compound; symmetry; case; method; result; lab value
RuVO₄; Pc; -; DFT-r2SCAN; "energy above the convex hull of competing phases -17 meV atom⁻¹; electronic density of states at the Fermi level N(EF) 0.13 per eV per atom"; -
lanthanum orthotantalate; Pbca; -; DFT-r2SCAN; formation energy per atom -3.5 eV/atom; -
MgNiH₃; Pm3̄m; -; DFT-PBEsol; volume 7 Å³/atom; -
thortveitite-type In2Ge2O7; C2/m; -; HSEsol; calculated band gap Eg 4.0 eV; band gap = 4.43 eV
Cr(IO₃)(SeO₃); P3; -; r2SCAN+U; "rigidity modulus 31 GPa; elastic modulus 78 GPa"; -
BaMnF6; R-3m; -; DFT-r2SCAN; "volumetric mass density 4.62 g/cm³; energy above the convex hull of competing phases -197 meV atom⁻¹; atomization energy per atom 4.69 eV/atom"; density = 4.58 g/cm³ (BaGeF6 type, X-ray density)
K₃Li₂Cu₃Ti₄O₁₂; C2/m; -; r2SCAN+U; formation energy per atom -2.4 eV/atom; -
Na4Pd2O; Pmma; (011) surface; DFT-r2SCAN; WF 2.5 eV; -
LiCr(TeO₃)₂; P3; -; HSE06, on the structure from r2SCAN+U, of the electrons alone, at long wavelengths; "refractive index n 1.975; optical anisotropy Δn 0.239"; -
KTlIn₂TeSe₃; P2₁; -; DFT-HSE06; calculated band gap Eg 2.5 eV; -
YCu₂ScTe₄; P2/m; -; r2SCAN+rVV10; volume 27 Å³/atom; -
Be₅CO₅; Cm; -; DFT-r2SCAN; calculated band gap Eg 1.0 eV; -
V₃WN₄; P6̄m2; -; DFT-r2SCAN; "lowest principal value of ρe-ph at 300 K from the r2SCAN functional 9.24 μΩ·cm; maximum-to-minimum directional resistivity ratio from the r²SCAN functional 1.32; phonon contribution to the electrical resistivity at 77 K (Ziman formula) 0.39 μΩ·cm; temperature coefficient of the phonon-limited resistivity at 300 K in r2SCAN 0.509 % per K; Drude momentum relaxation time at T = 300 K calculated with r²SCAN 36.0 fs; Drude plasma frequency calculated with r2SCAN 3.51 eV"; -
Ni₅Ga₂Te₂; P3̄m1; (0001) surface plane; DFT-r2SCAN; WF 4.5 eV; -
Rb₂TiAs₂; Ibam; -; r2SCAN+rVV10; "minimum optical phonon frequency at q = 0 56 cm^-1; highest zone-centre phonon wavenumber with the longitudinal-optical (LO) correction 374 cm^-1"; -
Ba₂La₂Nd₂Mg₃HfTa₂O₁₈; P1̄; -; DFT-r2SCAN; bulk modulus B0 147 GPa; -
PdAg; P6₃/mmc; -; DFT-r2SCAN; volume 16 Å³/atom; -
Cs₃ScSi₂O₆F₂; P3̄m1; -; G0W0@r2SCAN (with r2SCAN's spin-orbit coupling added); "calculated lowest direct G₀W₀ quasiparticle gap including SOC 7.59 eV; smallest vertical gap minus band gap by single-shot GW including spin-orbit effects 0.00 eV"; -
manganese bismuth telluride; R3̄m; -; Boltzmann equation in r2SCAN+rVV10; "wave-like tunneling fraction of the lattice thermal conductivity at 300 K from the Boltzmann transport equation with r2SCAN 10.03 %; r2SCAN+vdW average phonon linewidth-to-frequency ratio at 300 K 2.9 %"; -
LiInGeO4; P4122; -; DFT-HSE06; "calculated min. direct gap 4.34 eV; volumetric mass density 5.47 g/cm³"; -
Tb₄Ti₃O₁₂; R3̄; -; DFT-r2SCAN; volumetric mass density 7.50 g/cm³; -
Ba8Y6OF32; R3; temperature: 300; Boltzmann equation in PET-MAD, on a structure that the potential relaxed and DFT didn't; "average κL at 300 K (MLIP, BTE) 1.23 W/(m K); κL along the highest-κL direction (BTE, MLIP, 300 K) 1.32 W/(m K); lattice thermal conductivity along the least conductive direction at 300 K (BTE, machine-learned potential) 1.18 W/(m K); MLIP-based Boltzmann-transport lattice thermal conductivity anisotropy (highest/lowest direction) at 300 K 1.12; mean phonon thermal conductivity κph at 300 K for isotopically pure material (Boltzmann transport, machine-learned force field) 1.23 W/(m K); mode-averaged relative phonon linewidth ⟨Γ/ω⟩ (MLFF + BTE, 300 K) 4.46 %"; -
Cd2Te3O8; P1; -; phonons at Γ and the response to a field (r2SCAN); "static dielectric constant used in AMSET 13.2; effective polar-optical-phonon (POP) energy 42 meV"; -
CaLaAlSi2; Pnma; -; DFT-PBEsol; "rigidity modulus 50 GPa; elastic modulus 121 GPa"; -
Be₂GeO₄; P2₁/c; (001) surface plane; DFT-r2SCAN; surface formation energy 0.8 J m-2; -
CaYAs₂; R3̄m; -; DFT-r2SCAN; bulk modulus B0 60 GPa; -
Na3P; Fm-3m; -; DFT-r2SCAN; volume 21 Å³/atom; Na3P (P63/mmc): volume = 23.32 Å³/atom (165 K, diffraction)
AgGa₂Si₂AsP₄; C2; -; DFT-HSE06; "lattice thermal conductivity along the a axis at 300 K from the Boltzmann transport equation with HSE06 12.41 W/(m K); κL along b at 300 K (BTE, HSE06) 11.86 W/(m K); lattice part of the thermal conductivity parallel to c at 300 K (Boltzmann transport theory, HSE06 hybrid DFT) 11.91 W/(m K); phonon mean free path at 50% cumulative lattice thermal conductivity at 300 K (BTE, HSE06) 350.8 nm; direction-averaged LTC in the isotopically pure limit at 300 K (phonon BTE at the HSE06 level) 12.18 W/(m K); four-phonon scattering rate normalized to the total rate for heat-carrying phonons at 300 K (BTE at the HSE06 level) 5.7 %"; -
C14H3F4; P-6; -; DFT-r2SCAN; "smallest principal value of ħω_p 0.13 eV; plasma frequency anisotropy ωp,mid/ωp,max along the principal axes 1; solar absorption efficiency of a flat surface 66 %; light transmittance τv of a layer of thickness 10 nm under daylight illumination 95 %; Q_LSP (−ε′/ε″) at 633 nm 0.00; power reflection coefficient at 633 nm 3 %"; -
SnGeTe₂; R3m; temperature: 600, bands: hse06, carriers: electrons, doping: 19; r2SCAN's bands fitted to HSE06's (with spin-orbit coupling); band-gap energy of the bands employed, from HSE06 with spin-orbit coupling (SOC) 0.39 eV; -
Li4CuAgSb2; P-4m2; -; r2SCAN+rVV10; calculated band gap Eg 0.7 eV; -
perovskite HgMnO₃; -; -; DFT-r2SCAN; formation energy per atom -1.2 eV/atom; -